First-principles data

GFN1-xTB (tight binding) predicts that In4BPAs4 (Imm2) has a mean atomic volume of 24.2 Å3/atom.
OFR2 gives orthorhombic Cu2NiAl2B2 (Cmmm) (remark: doubtful: it includes the strain energy of another functional's geometry) a formation energy per atom of -0.04 eV/atom.
vdW-DF-cx gives triclinic YSeO3F (P-1) an electron effective mass of 2.05 m_e.
r2SCAN meta-GGA predicts that orthorhombic Nb2MoO8 (Cmm2) (at the lattice parameters of V2MoO8) has an electron effective mass of 0.91 m_e.
r2SCAN meta-GGA gives hexagonal CrC2 (P6/mmm) (at the lattice parameters of CrB2) a magnetization M of 0.85 μ_B/atom.
MACE-MPA-0 (machine-learned potential) predicts that rhombohedral digadolinium carbide (Gd2C) (R-3m) (uniaxial [0001] strain of -2%) has a mean atomic volume of 23.3 Å3/atom.
r2SCAN meta-GGA predicts that orthorhombic TiNb6Pb (Amm2) has a calculated density of 9.069 g/cm^3, an average nearest-neighbor distance ⟨d_NN⟩ of 2.835 angstrom, a cell length a of 3.418 angstrom, a unit-cell parameter b of 9.312 angstrom, a c-axis length of 9.347 angstrom and a mean Pb-site bond distance (CN = 14) of 3.138 angstrom.
TPSS predicts that cubic carbon dioxide (CO2) (Fm-3m) has a formation energy per atom of 2.26 eV/atom.
DFT (PBEsol) gives hexagonal Ti2InN (P6_3/mmc) (-1.5% isotropic strain within the (0001) plane) a mean atomic volume of 13.8 Å3/atom.
optPBE-vdW gives trigonal plutonium(III) oxysulfide (Pu2O2S) (P-3m1) a lowest optical phonon frequency at Γ (imaginary shown as negative) of 77.53 cm-1.
HSE06 hybrid DFT predicts that orthorhombic SnHg4SeTe4 (Imm2) has a calculated band gap E_g of 0.63 eV.
GW (G0W0@r2SCAN) predicts that Ca2TiSe4 (Cmmm) has a calculated band gap E_g of 1.65 eV.
AM05 predicts that MnAu2Ga (Fm-3m) (on the lattice of MnRh2Ga) has a magnetization M of 0.91 μ_B/atom.
LAK predicts that hexagonal Ag6InSn (P-6m2) has a calculated band gap E_g of 0.00 eV.
HSE06 hybrid DFT predicts that HfTiAl (P63/mmc) has a formation energy per atom of -0.28 eV/atom.
optPBE-vdW predicts that orthorhombic Nb2Ni (Fmmm) (Fmm2 configuration) has a mean atomic volume of 15.7 Å3/atom.
r2SCAN meta-GGA predicts that tetragonal Al3Mo2Cu (P4/mmm) (at the lattice parameters of Ti3Mo2Cu) has a density of electronic states g(E) within roughly 0.2 eV on either side of the Fermi level of 0.831 states/eV per atom, a C33 of 99.55 GPa and a C44 of 75.71 GPa.
r2SCAN meta-GGA gives MnFeCo3PtNi2 (P2/m) (+3.6% biaxial strain in the (001) plane, other dimensions held) a magnetization M of 1.76 μ_B/atom.
r2SCAN meta-GGA predicts that Ag2Cu3 (I4/mmm) has a calculated density of 9.745 g/cm^3, an average nearest-neighbor distance ⟨d_NN⟩ of 2.614 angstrom, a cell length a of 2.782 angstrom, a c-axis length of 17.89 angstrom and a mean Ag-site bond distance (CN = 14) of 2.848 angstrom.
r2SCAN meta-GGA gives α-bismuth(III) oxide (+3% isotropic strain within the (001) plane) an energy difference ΔE with respect to the unstrained lattice of 8.654 meV per atom and an avg. in-plane stress (+ = tension) of 2.790 GPa.
MS1 gives tetragonal Nb7Sn (I4/mmm) a calculated band gap E_g of 0.00 eV.
HSE06 hybrid DFT predicts that KTaO3 (Pm-3m) (started as P4mm) has a structural energy difference relative to the Pm-3m form of 0.02 meV per atom, a polycrystalline Poisson's ratio ν (Hill average) of 0.235, an aggregate compressional wave velocity V_P of 7.523 km/s, a v_t (polycrystal) of 4.430 km/s and a Debye characteristic temperature from elastic data of 626.8 K. When it is measured, the Poisson's ratio is 0.27 and the Debye temperature is 594 K (cubic perovskite, from elastic constants, low-temperature limit).
HSE06 hybrid DFT predicts that monoclinic Zn4S2SeTe (Pm) (-0.8% isotropic strain within the (001) plane) has a calculated band gap E_g of 1.64 eV.
r2SCAN+D3(BJ) predicts that Ti2SnPtS8 (P2/m) (-0.5% biaxial strain in the (001) plane) has a longest Sn–neighbour distance in the first coordination sphere of 2.562 angstrom and an ε_zz (z normal to the (001) plane) of 0.443 %.
LAK predicts that rhombohedral Pd3TeSe5 (R3) (remark: doubtful: it includes the strain energy of another functional's geometry) has a formation energy per atom of -0.18 eV/atom.
HSE06 hybrid DFT predicts that orthorhombic VAu2 (Immm) (remark: not the ground state; doubtful: it relaxed to a cell whose proportions differ from the given one's by over 8%) has a formation energy per atom of -0.28 eV/atom.
HSE06 hybrid DFT gives Au3GeS4 (Pmn21) (remark: doubtful: it includes the strain energy of another functional's geometry) a formation energy per atom of 0.01 eV/atom.
PET-OMat-S (machine-learned potential) gives tetragonal Zr2Co2Ag (P4/mbm) an incompressibility of 128 GPa.
HSE06 hybrid DFT gives Au4Ag2Cd3 (C2/m) (-1.6% biaxial strain in the (010) plane) a calculated band gap E_g of 0.00 eV.
GW (G0W0@HSE06) gives hexagonal LaSH (P-6m2) (under 6 GPa) a calculated smallest direct gap of 3.833 eV.
r2SCAN meta-GGA predicts that tetragonal Na2AgAsS4 (I-4) has a formation energy per atom of -0.66 eV/atom.
r2SCAN meta-GGA predicts that hexagonal RbLiCrO4 (P6_3) has a mean atomic volume of 16.4 Å3/atom. In the lab, it shows a volume of 16.89 Å³/atom (diffraction).